Computed values

Task: estimate the DD-RSH-CAM with spin-orbit coupling result for orthorhombic Ba1 O8 Se1 V2 in Pnma, no. 62.
Answer: computed VBM–CBM gap 4.7 eV
As measured, it has a band gap of 2.13 eV (powder, UV-vis diffuse reflectance).

Q: What does HSE06 give for orthorhombic Ag5 Bi1 Cs12 Cu1 Te24 V5 in F222, no. 22?
A: The computed VBM–CBM gap is 0.7 eV.

Q: What does r2SCANh give for SrSnTe2 in P-3m1?
A: The computed VBM–CBM gap is 1.1 eV.

Q: What does HSE06 give for trigonal As2 Se3 Y4 in P3̄m1, no. 164?
A: The computed VBM–CBM gap is 1.1 eV.